Simulation summary

Within r²SCAN+D3(BJ), Ge$_3$Si (#122) is found to have a mean atomic volume of 21.8 A^3/atom.
ZrAu$_2$K$_2$S$_4$ (#21) was studied in PBEsol, where its mean atomic volume equals 24.8 A^3/atom.
Within r2SCAN, Pb$_8$Sc$_3$Zr$_5$ (#8) is found to have a mean atomic volume of 24.8 A^3/atom.
Within r2SCAN, BiSrK (#194) is found to have a mean atomic volume of 37.2 A^3/atom.
Within PBEsol+D3(BJ), B1 SrS is found to have a mean atomic volume of 25.7 A^3/atom. Measurements on it find a volume of 27.27 Å³/atom (diffraction).
Rb4Hg2O (C2/m) was studied in MACE-MPA-0 (machine-learned potential), where its mean atomic volume equals 43.9 A^3/atom.
ScRuIn (P-62m) was studied in PBEsol, where its mean atomic volume equals 18.2 A^3/atom.
HfZrGe2O8 (Imm2) was studied in r2SCAN, where its mean atomic volume equals 11.0 A^3/atom.